Ge5Te4Se (I4/mmm) by r²SCAN+rVV10 -> B_0 54 GPa; vs experimental value: Ge5Te4Se (alloy, R3m): bulk modulus = 45 GPa (synchrotron powder XRD in a diamond anvil cell)
Ca3AsP2 (P-62m), (10-10)-oriented surface by r²SCAN -> surface energy 1.06 J/m^2
Ru4Ti3Si (R-3m), (11-20)-oriented surface by r²SCAN -> surface energy 2.78 J/m^2
ordered CdTe0.8S0.2 (R3m) by r²SCAN -> E_f -0.59 eV/atom